Simulation summary

As measured, Nb (Im-3m) at ambient pressure has a density of 8.6 g/cm³ (fibre). As measured, Nb (bcc, Im-3m) at ambient pressure has a = 3.3 Å (293 K). At the PBEsol level, Nb (niobium) (at 6 GPa) shows an a-axis lattice constant of 3.238 Å, a theoretical density of 9.092 g cm⁻³, an average nearest-neighbor distance ⟨dNN⟩ of 2.804 Å, a minimum first-shell distance around Nb of 2.804 Å, a longest Nb bond length in the first coordination shell of 2.804 Å and a relative volume change of -2.993 %. According to PBE, orthorhombic Ba3HfTi2O9 (Cmmm) (-1% uniaxial strain along [100]) has an a-axis lattice constant of 5.717 Å, a cell parameter along the b axis of 17.35 Å, a lattice parameter c of 4.119 Å, a theoretical density of 6.748 g cm⁻³, an average nearest-neighbor distance ⟨dNN⟩ of 2.174 Å and a minimum first-shell distance around Hf of 2.060 Å. In experiments on unstrained GdCu5 (P6/mmm), a = 5.018, c = 4.117 Å (diffraction). According to PBEsol, hexagonal GdCu5 (P6/mmm) (-1% biaxial strain in the (0001) plane) has an a-axis lattice constant of 4.937 Å, a lattice parameter c of 4.060 Å, a theoretical density of 9.201 g cm⁻³, an average nearest-neighbor distance ⟨dNN⟩ of 2.536 Å, a minimum first-shell distance around Gd of 2.851 Å and a longest Gd bond length in the first coordination shell of 3.196 Å. In experiments on InSb (P63mc), a = 4.571, c = 7.522 Å (nanostructure, X-ray diffraction). In experiments on unstrained InSb (zincblende, F-43m), the density is 5780 kg/m³, or 5.78 g/cm³ (298 K). At the PBE level, wurtzite InSb (P63mc) (+2.4% uniaxial strain along [1-100]) shows an a-axis lattice constant of 4.755 Å, a lattice parameter c of 7.671 Å, a theoretical density of 5.317 g cm⁻³, an average nearest-neighbor distance ⟨dNN⟩ of 2.879 Å, a minimum first-shell distance around Sb of 2.879 Å and a longest Sb bond length in the first coordination shell of 2.899 Å. In the lab, unstrained BN (cubic, F-43m) shows a density of 3.48 g/cm³ (theoretical full density). At the rev-vdW-DF2 level, orthorhombic BN (boron nitride) (Fmm2) (-1.5% biaxial strain in the (010) plane) shows an a-axis lattice constant of 2.475 Å, a cell parameter along the b axis of 6.548 Å, a lattice parameter c of 4.279 Å, a theoretical density of 2.377 g cm⁻³, an average nearest-neighbor distance ⟨dNN⟩ of 1.427 Å and a minimum first-shell distance around N of 1.427 Å. At the PBE+D3(BJ) level, rhombohedral BVCGe (R3m) shows an a-axis lattice constant of 2.726 Å, a lattice parameter c of 21.43 Å, a theoretical density of 5.288 g cm⁻³ and an average nearest-neighbor distance ⟨dNN⟩ of 1.954 Å. At the PBE level, CuAu-ordered In0.5Ga0.5P shows an a-axis lattice constant of 4.041 Å, a lattice parameter c of 5.766 Å, a theoretical density of 4.347 g cm⁻³ and an average nearest-neighbor distance ⟨dNN⟩ of 2.449 Å. At the PBE+D3(BJ) level, Sn3SSe5 (R3) (-1.5% biaxial strain in the (0001) plane) shows an a-axis lattice constant of 6.503 Å, a lattice parameter c of 18.22 Å, a theoretical density of 5.846 g cm⁻³, an average nearest-neighbor distance ⟨dNN⟩ of 2.656 Å, a minimum first-shell distance around Sn of 2.595 Å and a longest Sn bond length in the first coordination shell of 2.718 Å. Experimentally, unstrained GeO2 (P42/mnm) has a = 4.395, c = 2.86 Å (X-ray diffraction). Experimentally, unstrained GeO2 (tetragonal, P42/mnm) has a density of 6.24 g/cm³. According to PBEsol, rutile GeO2 (P42/mnm) (+1% biaxial strain in the (001) plane) has an a-axis lattice constant of 4.471 Å, a lattice parameter c of 2.869 Å, a theoretical density of 6.058 g cm⁻³, an average nearest-neighbor distance ⟨dNN⟩ of 1.883 Å, a minimum first-shell distance around O of 1.883 Å and a longest O bond length in the first coordination shell of 1.941 Å. At the rVV10 level, monoclinic ordered Sn0.625Ge0.375O (Cm) shows an a-axis lattice constant of 23.82 Å, a cell parameter along the b axis of 4.533 Å, a lattice parameter c of 5.338 Å, a theoretical density of 5.484 g cm⁻³, an average nearest-neighbor distance ⟨dNN⟩ of 2.085 Å and an interaxial angle β in the conventional cell of 99.30 deg. According to r2SCAN, trigonal ordered ZrW0.5Mo1.5N3 (P3m1) (+1% biaxial strain in the (11-20) plane) has an a-axis lattice constant of 2.936 Å, a lattice parameter c of 17.60 Å, a theoretical density of 9.410 g cm⁻³, an average nearest-neighbor distance ⟨dNN⟩ of 2.202 Å, a minimum first-shell distance around N of 2.170 Å and a longest N bond length in the first coordination shell of 2.348 Å. According to PBEsol, hexagonal LaH2F (P6/mmm) (-2% uniaxial strain along [11-20]) has an a-axis lattice constant of 4.137 Å, a lattice parameter c of 4.613 Å, a theoretical density of 3.937 g cm⁻³, an average nearest-neighbor distance ⟨dNN⟩ of 2.323 Å, a minimum first-shell distance around La of 2.306 Å and a longest La bond length in the first coordination shell of 2.387 Å. According to PBEsol, tetragonal ordered Ni3Ga0.5Al0.5 (P4/mmm) (-1.5% biaxial strain in the (001) plane) has an a-axis lattice constant of 3.470 Å, a lattice parameter c of 7.185 Å, a theoretical density of 8.614 g cm⁻³, an average nearest-neighbor distance ⟨dNN⟩ of 2.454 Å, a minimum first-shell distance around Ga of 2.454 Å and a longest Ga bond length in the first coordination shell of 2.502 Å. At the PBE level, rhombohedral ordered Hf0.4Zr0.6O2 (R-3m) (at 6 GPa) shows an a-axis lattice constant of 3.578 Å, a lattice parameter c of 43.82 Å, a theoretical density of 8.107 g cm⁻³, an average nearest-neighbor distance ⟨dNN⟩ of 2.183 Å, a minimum first-shell distance around O of 2.172 Å and a longest O bond length in the first coordination shell of 2.209 Å. At the PBEsol level, Nb4AlSiC2 (Pm) (at 20 GPa) shows an a-axis lattice constant of 4.641 Å, a cell parameter along the b axis of 2.998 Å, a lattice parameter c of 7.380 Å, a theoretical density of 7.364 g cm⁻³, an average nearest-neighbor distance ⟨dNN⟩ of 2.171 Å and an avg. 1NN shell distance (Nb site) of 2.175 Å. As measured, unstrained GeSSe (β) has a density of 3.6 g/cm³ (after shock compression). According to PBE+D3(BJ), trigonal GeSSe (P3m1) (-2% uniaxial strain along [11-20]) has an a-axis lattice constant of 3.506 Å, a lattice parameter c of 11.81 Å, a theoretical density of 4.924 g cm⁻³, an average nearest-neighbor distance ⟨dNN⟩ of 2.479 Å, a minimum first-shell distance around S of 2.425 Å and a longest S bond length in the first coordination shell of 2.466 Å. In experiments on V (bcc, Im-3m) at ambient pressure, a = 3.03 Å and the density is 6.11 g/cm³. According to PBEsol, bcc vanadium (at 1.5 GPa) has an a-axis lattice constant of 2.951 Å, a theoretical density of 6.581 g cm⁻³, an average nearest-neighbor distance ⟨dNN⟩ of 2.556 Å, a minimum first-shell distance around V of 2.556 Å, a longest V bond length in the first coordination shell of 2.556 Å and a relative volume change of -0.741 %. At the PBEsol level, rhombohedral ordered Ga0.75Al0.25Sb (R3m) shows an a-axis lattice constant of 4.334 Å, a lattice parameter c of 42.46 Å, a theoretical density of 5.216 g cm⁻³ and an average nearest-neighbor distance ⟨dNN⟩ of 2.650 Å. According to r2SCAN, Ni6In2BiSb (Pmm2) (+1% biaxial strain in the (100) plane) has an a-axis lattice constant of 4.157 Å, a cell parameter along the b axis of 5.214 Å, a lattice parameter c of 7.374 Å, a theoretical density of 9.480 g cm⁻³, an average nearest-neighbor distance ⟨dNN⟩ of 2.516 Å and a minimum first-shell distance around Sb of 2.383 Å. At the r2SCAN level, orthorhombic Ta2S5 (Cmmm) (at 4.5 GPa) shows an a-axis lattice constant of 4.827 Å, a cell parameter along the b axis of 14.37 Å, a lattice parameter c of 4.694 Å, a theoretical density of 5.326 g cm⁻³, an average nearest-neighbor distance ⟨dNN⟩ of 2.352 Å and a minimum first-shell distance around S of 2.314 Å. At the PBE level, rhombohedral ordered Na0.5Li0.5TaO3 (R3) shows an a-axis lattice constant of 5.398 Å, a lattice parameter c of 13.89 Å, a theoretical density of 6.931 g cm⁻³, an average nearest-neighbor distance ⟨dNN⟩ of 2.001 Å, a minimum first-shell distance around Na of 2.320 Å and a longest Na bond length in the first coordination shell of 2.581 Å. As measured, Bi2SeO5 (Aem2) has a = 11.425, b = 16.244, c = 5.487 Å (293 K, diffraction, on the paper's own axes). At the PBE+D3(BJ) level, alpha-Bi2SeO5 (Aem2) shows an a-axis lattice constant of 11.39 Å, a cell parameter along the b axis of 16.42 Å, a lattice parameter c of 5.524 Å, a theoretical density of 7.420 g cm⁻³, an average nearest-neighbor distance ⟨dNN⟩ of 1.954 Å and a minimum first-shell distance around Se of 1.711 Å. According to PBE+D3(BJ), trigonal MgB2Br8 (P-3m1) has an a-axis lattice constant of 6.889 Å, a lattice parameter c of 8.091 Å, a theoretical density of 3.421 g cm⁻³ and an average nearest-neighbor distance ⟨dNN⟩ of 2.078 Å. According to PBE, MnFe2Co (Pmmm) (-1.5% uniaxial strain along [100]) has an a-axis lattice constant of 2.773 Å, a cell parameter along the b axis of 4.038 Å, a lattice parameter c of 4.048 Å, a theoretical density of 8.263 g cm⁻³, an average nearest-neighbor distance ⟨dNN⟩ of 2.449 Å and a minimum first-shell distance around Mn of 2.449 Å. According to PBE+U, hexagonal Co4SiO7 (P63) has an a-axis lattice constant of 7.790 Å and a lattice parameter c of 4.717 Å. At the PBEsol level, orthorhombic GaAl11 (Amm2) shows an a-axis lattice constant of 9.390 Å, a cell parameter along the b axis of 2.854 Å, a lattice parameter c of 14.69 Å, a theoretical density of 3.093 g cm⁻³ and an average nearest-neighbor distance ⟨dNN⟩ of 2.827 Å. Experimentally, PbCl2 (Pnma) has a = 7.608, b = 4.525, c = 9.03 Å (diffraction, on the paper's own axes) and a density of 5.8 g/cm³ (cotunnite). According to PBEsol, orthorhombic lead chloride has an a-axis lattice constant of 7.546 Å, a cell parameter along the b axis of 4.486 Å, a lattice parameter c of 9.075 Å, a theoretical density of 6.013 g cm⁻³ and an average nearest-neighbor distance ⟨dNN⟩ of 2.848 Å. According to rev-vdW-DF2, orthorhombic ordered SnS0.5Se0.5 (Pmn21) (+3% biaxial strain in the (010) plane) has an a-axis lattice constant of 4.235 Å, a cell parameter along the b axis of 11.32 Å, a lattice parameter c of 4.535 Å, a theoretical density of 5.322 g cm⁻³, an average nearest-neighbor distance ⟨dNN⟩ of 2.710 Å and a minimum first-shell distance around S of 2.636 Å. At the PBE level, cubic V6GaPb (Pm-3) shows an a-axis lattice constant of 4.921 Å, a theoretical density of 8.116 g cm⁻³ and an average nearest-neighbor distance ⟨dNN⟩ of 2.418 Å. At the PBEsol level, monoclinic RuFeS4 (P2/m) (+0.5% biaxial strain in the (010) plane) shows an a-axis lattice constant of 4.478 Å, a cell parameter along the b axis of 3.443 Å, a lattice parameter c of 5.505 Å, a theoretical density of 5.579 g cm⁻³, an average nearest-neighbor distance ⟨dNN⟩ of 2.244 Å and a minimum first-shell distance around Fe of 2.219 Å. At the PBE level, monoclinic Pt3NiGeSi3 (Pm) (+1.6% biaxial strain in the (001) plane) shows an a-axis lattice constant of 5.633 Å, a cell parameter along the b axis of 3.649 Å, a lattice parameter c of 5.936 Å, a theoretical density of 10.90 g cm⁻³, an average nearest-neighbor distance ⟨dNN⟩ of 2.401 Å and a minimum first-shell distance around Pt of 2.368 Å. According to PBEsol, tetragonal CoCu2 (I4/mmm) (+2% biaxial strain in the (110) plane) has an a-axis lattice constant of 2.447 Å, a lattice parameter c of 11.25 Å, a theoretical density of 9.185 g cm⁻³, an average nearest-neighbor distance ⟨dNN⟩ of 2.447 Å, a minimum first-shell distance around Co of 2.447 Å and a longest Co bond length in the first coordination shell of 2.570 Å.